Compound	Space group	Functional	Volume [Å3/atom]	experimental value
BaTe4O9	C2/c, monoclinic	r2SCAN+rVV10	16.5	volume 16.88 Å³/atom (293 K, diffraction)
MgAl2O4 spinel	-	rVV10	9.8	volume 9.87 Å³/atom (diffraction)